Calculated properties

ZrRuSi (P-62m, #189), [1-100], [0001] shear strain component = +3.6%; r2SCAN; density of states within about 0.2 eV of the Fermi level 0.428 states/eV per atom; energy relative to the unstrained cell 8.181 meV/atom; shear stress 4.580 GPa
HfCr2In (P4/mmm, #123); r2SCAN (remark: not the ground state; doubtful); density of states within about 0.2 eV of the Fermi level 0.522 states/eV per atom; mean Fermi velocity 2.741 10⁵ m/s; spin polarisation near the Fermi level -85.51 %
ordered TiTe0.5Se0.5 (P-6m2, #187); BEEF-vdW; density of states within about 0.2 eV of the Fermi level 0.686 states/eV per atom; mean Fermi velocity 1.967 10⁵ m/s
Pt2Pd3Si4 (P3m1), at 2.5 GPa; HSE06; density of states within about 0.2 eV of the Fermi level 0.276 states/eV per atom
L10 MnRh (P4/mmm), on the lattice of VRh; WC; density of states within about 0.2 eV of the Fermi level 1.405 states/eV per atom; mean Fermi velocity 3.947 10⁵ m/s; spin polarisation near the Fermi level 13.95 %; largest spin moment on one atom 1.937 μB [expt.: unstrained MnRh (tetragonal CuAu (L1_0) type, P4/mmm): ordered moment 2.3 μB (for Mn, 77 K, neutron diffraction)]
ordered IrGa0.2Al0.8 (P4/mmm, #123); SOGGA; density of states within about 0.2 eV of the Fermi level 0.344 states/eV per atom
NbGe2 (I4/mmm), +1.5% biaxial strain in the (001) plane, other dimensions held; r²SCAN+D3(BJ)-ATM+SOC; density of states within about 0.2 eV of the Fermi level 0.304 states/eV per atom; mean Fermi velocity 7.238 10⁵ m/s; energy relative to the unstrained cell 8.122 meV/atom; mean in-plane stress, positive in tension 5.224 GPa
Sr2CoAl (R3m, #160); r2SCAN; density of states within about 0.2 eV of the Fermi level 0.836 states/eV per atom; mean Fermi velocity 3.087 10⁵ m/s; shear modulus (Hill average) 7.97 GPa; Young's modulus (Hill average) 21.64 GPa; elastic constant C11 51.08 GPa; elastic constant C12 31.39 GPa
Cs2CrClBr5 (I4mm), +1.2% biaxial strain in the (001) plane; rev-vdW-DF2+U; density of states within about 0.2 eV of the Fermi level 1.285 states/eV per atom; spin polarisation near the Fermi level 17.06 %; largest spin moment on one atom 3.128 μB
Pr2O2Se (P-3m1), on the lattice of Pr2O2S; r²SCAN+SOC (remark: doubtful: the run may have ended in a false, metastable or unconverged electronic or spin state); density of states within about 0.2 eV of the Fermi level 1.678 states/eV per atom; largest orbital moment on one atom, in size 0.605 μB
L10 FePt; PBEsol+SOC; density of states within about 0.2 eV of the Fermi level 0.669 states/eV per atom; largest spin moment on one atom 2.836 μB; largest orbital moment on one atom, in size 0.062 μB [expt.: ordered moment 2.8 μB (for Fe, by neutron diffraction, on a bulk sample)]
Y6FeBi2 (P-62m, #189); HSE06; density of states within about 0.2 eV of the Fermi level 0.563 states/eV per atom; spin polarisation near the Fermi level 57.92 %; largest spin moment on one atom 2.908 μB
Si7C (Pm, #6), external pressure of 7.5 GPa; r2SCAN; density of states within about 0.2 eV of the Fermi level 0.062 states/eV per atom
MnAl2 (P4/mmm, #123), lattice parameters set to MnGa2 values; r2SCAN; density of states within about 0.2 eV of the Fermi level 0.432 states/eV per atom; mean Fermi velocity 5.169 10⁵ m/s; spin polarisation near the Fermi level -23.16 %; shear modulus (Hill average) 71.24 GPa; Young's modulus (Hill average) 168.7 GPa; elastic constant C11 216.0 GPa
TaPd2Cu (P4/mmm), on the lattice of TaAu2Cu; PBEsol; density of states within about 0.2 eV of the Fermi level 0.601 states/eV per atom; mean Fermi velocity 4.485 10⁵ m/s
Ti2Cu3Al (Cmmm, #65); HSE12s (remark: doubtful: it relaxed to a cell whose proportions differ from the given one's by over 8%); density of states within about 0.2 eV of the Fermi level 0.421 states/eV per atom; spin polarisation near the Fermi level 7.77 %; largest spin moment on one atom 1.105 μB
Pd4Ge (P4/nbm, #125); optB88-vdW (remark: doubtful); density of states within about 0.2 eV of the Fermi level 0.449 states/eV per atom
Pt7In (Fm-3m, #225); optB88-vdW (remark: doubtful); density of states within about 0.2 eV of the Fermi level 1.117 states/eV per atom
MnFe (P-3m1, #164); PBEsol; density of states within about 0.2 eV of the Fermi level 1.087 states/eV per atom
epsilon-Ni3N; HSE06; density of states within about 0.2 eV of the Fermi level 0.287 states/eV per atom
Ag3Al5 (Pmmm, #47); PBEsol; density of states within about 0.2 eV of the Fermi level 0.326 states/eV per atom
Nb6MnIn (Pm-3, #200); r2SCAN; density of states within about 0.2 eV of the Fermi level 0.623 states/eV per atom; shear modulus (Hill average) 73.40 GPa; Young's modulus (Hill average) 194.2 GPa; elastic constant C11 347.2 GPa; elastic constant C12 100.7 GPa; elastic constant C44 51.15 GPa
Rh2NiCuAl4 (Amm2, #38), external pressure of 20 GPa; HSE06; density of states within about 0.2 eV of the Fermi level 0.242 states/eV per atom
Sc2MnNi3 (Cmmm, #65), uniaxial strain ε = +1.6% along [001]; PBEsol; density of states within about 0.2 eV of the Fermi level 0.725 states/eV per atom; spin polarisation near the Fermi level -27.05 %; largest spin moment on one atom 3.319 μB; energy relative to the unstrained cell 0.931 meV/atom; uniaxial stress, positive in tension 1.375 GPa
Ti3NbFe2 (P4/mmm); r2SCAN; density of states within about 0.2 eV of the Fermi level 0.529 states/eV per atom; shear modulus (Hill average) 80.85 GPa; Young's modulus (Hill average) 210.4 GPa; elastic constant C11 349.1 GPa; elastic constant C12 88.57 GPa; elastic constant C13 114.2 GPa
Hf2Ti2IrCu (P4/mmm, #123), (001) biaxial strain, ε = -1.2%; PBEsol; density of states within about 0.2 eV of the Fermi level 0.475 states/eV per atom; energy relative to the unstrained cell 3.574 meV/atom; mean in-plane stress, positive in tension -2.559 GPa
V4N (Pm-3m), +1% biaxial strain in the (110) plane, other dimensions held; LDA; density of states within about 0.2 eV of the Fermi level 1.236 states/eV per atom; energy relative to the unstrained cell 3.726 meV/atom; mean in-plane stress, positive in tension 4.925 GPa
Mn2Pt3Au3 (Pmmm, #47); SOGGA11; density of states within about 0.2 eV of the Fermi level 0.251 states/eV per atom; spin polarisation near the Fermi level 60.65 %; largest spin moment on one atom 4.023 μB
MgPt5P (P4/mmm); HSE06; density of states within about 0.2 eV of the Fermi level 0.286 states/eV per atom
ZnP2 (R3m, #160), (11-20) biaxial strain, ε = -0.5%; LDA; density of states within about 0.2 eV of the Fermi level 0.319 states/eV per atom; mean Fermi velocity 9.516 10⁵ m/s; energy relative to the unstrained cell 0.431 meV/atom; mean in-plane stress, positive in tension -0.950 GPa
Zr2MoGe2 (P4/mbm, #127), (100) biaxial strain, ε = +1%; vdW-DF3-opt1 (remark: doubtful: the k-mesh, or the interpolation on it, may be too coarse); density of states within about 0.2 eV of the Fermi level 0.312 states/eV per atom
AgZrNO (P4/mmm, #123), external pressure of 2.5 GPa; revTPSS; density of states within about 0.2 eV of the Fermi level 0.228 states/eV per atom; mean Fermi velocity 6.319 10⁵ m/s